First-principles data

DFT-LDA gives antiperovskite Fe$_3$RhN (ε$_{biax}$ = -1% in the (001) plane) a DOS within ~0.2 eV of E$_F$ of 1.186 states/eV per atom, a spin polarisation of the electronic states near the Fermi level of -15.98 % and a largest atomic spin magnetic moment of 2.378 μ_B.

DFT (PBE) predicts that GeSi$_{13}$ (R3m, No. 160) has an orientationally averaged effective hole mass (harmonic average) of 0.220 m_e.

GW (G0W0 from PBE) gives Si$_5$Ge$_3$ (P-43m, No. 215) (ε$_{biax}$ = -1.2% in the (111) plane) a calculated E$_g$ (direct) of 0.841 eV.

DFT (PBEsol) predicts that IrCo$_4$Al$_7$ (Pmmm, No. 47) has a DOS within ~0.4 eV of E$_F$ of 0.633 states/eV per atom.

DFT (PBE) gives HfSi$_3$C$_4$ (P3m1, No. 156) (under 5 GPa) an orientationally averaged effective hole mass (harmonic average) of 2.337 m_e.

hybrid DFT (HSE06) predicts that diamond cubic Si (Fd-3m, No. 227) has a calculated band gap E$_g$ of 1.21 eV. In experiments on it, the band gap is 1.1 eV (bulk).

PBE+D3(BJ) gives Sn$_3$S$_5$Se (P3m1, No. 156) a volume of 22.9 A^3/atom.

PBE+D3 predicts that Mg2GeSiN4 (P21) (-1% biaxial strain in the (010) plane) has an orientationally averaged effective hole mass (harmonic average) of 1.633 m_e.

r2SCAN+D3(BJ) gives Cd$_3$Br$_4$Cl$_2$ (P-1, No. 2) (remark: doubtful) an orientationally averaged effective hole mass (harmonic average) of 1.220 m_e.

GFN1-xTB (tight binding) gives Ge$_3$Si (P3m1, No. 156) (ε$_{biax}$ = -4.5% in the (0001) plane) an energy difference ΔE with respect to the unstrained lattice of 50.81 meV/atom and a direction-averaged in-plane stress σ$_{ip}$ (positive for tension) of -7.759 GPa.

DFT (PBEsol) gives a sheet of ZrSnS4 (+0.8% uniaxial strain in its plane, at right angles to a shortest lattice vector) (remark: without LO-TO splitting) a highest-frequency Γ mode without LO–TO splitting of 345 cm^-1.

DFT (PBE) gives InGaPAs (P-4m2) a formation enthalpy of -0.28 eV per atom.

rSCAN gives a two-dimensional (2D) nanosheet of HfSSe (+2.4% in-plane biaxial strain) (remark: doubtful) a VBM depth below vacuum of 6.46 eV.

SevenNet-l3i5 (machine-learned potential) gives NiAs-type NiTe (P6$_3$/mmc, No. 194) a volume of 18.5 A^3/atom. In the lab, NiTe (P63/mmc) shows a volume of 18.15 Å³/atom (diffraction).

DFT (PBE) predicts that fluorite-type PtGa$_2$ (Fm-3m, No. 225) has a bulk modulus K of 111 GPa.

PET-OMAD-S (machine-learned potential) predicts that WGe$_2$ (I4/mmm, No. 139) has a volume of 14.9 A^3/atom.

DFT (PBE) gives SnS$_2$ (I-42d, No. 122) a calculated band gap E$_g$ of 1.60 eV. In the lab, SnS2 (2H polytype, hexagonal layered, P-3m1) shows a band gap of 2.48 eV (single crystal, 0 K, FTIR optical absorption).

PBE+D3(BJ) gives ZrCl$_3$ (P6$_3$/mcm, No. 193) (ε$_{biax}$ = -1% in the (11-20) plane) a volume of 25.7 A^3/atom. Measurements on unstrained ZrCl3 (C2/m) find a volume of 40.84 Å³/atom (diffraction).

GW (G0W0 from LDA) gives CdCl$_2$ (P-4m2, No. 115) a calculated band gap E$_g$ of 5.18 eV. In experiments on CdCl2 (phase not stated), the band gap is 6.7 eV (35 K, approximate, onset of interband transition above exciton peak, reflectance).

HSE06@PBE gives CdZnSi$_2$O$_6$ (R3, No. 146) a calculated band gap E$_g$ of 4.73 eV.

DFT (PBE) gives Al$_4$As$_3$PO$_{16}$ (I-4, No. 82) (-1.5% strain applied along the [001] axis) a volume of 16.7 A^3/atom.

DFT (r2SCAN) gives Ta$_2$NbN$_3$ (P3, No. 143) (remark: doubtful: the average over energy may be far from the value at the Fermi level itself, and can even change the other way) a DOS within ~0.4 eV of E$_F$ of 0.109 states/eV per atom.

hybrid DFT (HSE06) gives IrSb3 (Im-3) (-2.4% uniaxial strain along [111]) a calculated band gap E$_g$ of 0.70 eV.

DFT-LDA gives Pb2ZrTiO6 (Pmm2) (-1% biaxial strain in the (100) plane) an energy difference ΔE with respect to the unstrained lattice of 1.954 meV/atom and a direction-averaged in-plane stress σ$_{ip}$ (positive for tension) of -2.414 GPa.

DFT (PBE) gives CsTeSeO$_6$ (Imma, No. 74) a volume of 14.8 A^3/atom.

DFT (PBEsol) gives Co$_2$Ni$_2$Cu (R-3m, No. 166) (ε$_{biax}$ = -3% in the (0001) plane) a (0001) out-of-plane strain of 1.736 %.

HSE06@PBE predicts that Nb$_2$O$_5$ (Pmm2, No. 25) has a calculated E$_g$ (direct) of 3.964 eV. Experimentally, Nb2O5 (orthorhombic, Pbam) has a band gap of 3.5 eV.

DFT (PBEsol) gives V$_2$GaN MAX phase (+2% strain applied along the [0001] axis) a volume of 11.5 A^3/atom.

HSE06@PBE gives HfWO$_5$ (Pmm2, No. 25) a calculated band gap E$_g$ of 2.75 eV.

DFT (PBE) gives Heusler Co$_2$MnGa (remark: without LO-TO splitting) a highest-frequency Γ mode without LO–TO splitting of 257 cm^-1. As measured, Co2MnGa (Fm-3m) has a highest zone-centre phonon of 260 cm⁻¹ (film, room-temperature infrared reflectance and transmittance).

SCAN predicts that GaAl2Sb3 (Imm2) (remark: doubtful: it includes the strain energy of another functional's geometry) has a ΔE vs. Cm order of 0.215 meV/atom.

DFT (PBEsol) predicts that CdMnTe2 (P4/mmm) (remark: not the ground state) has a net magnetic moment μ of 1.19 μB per atom.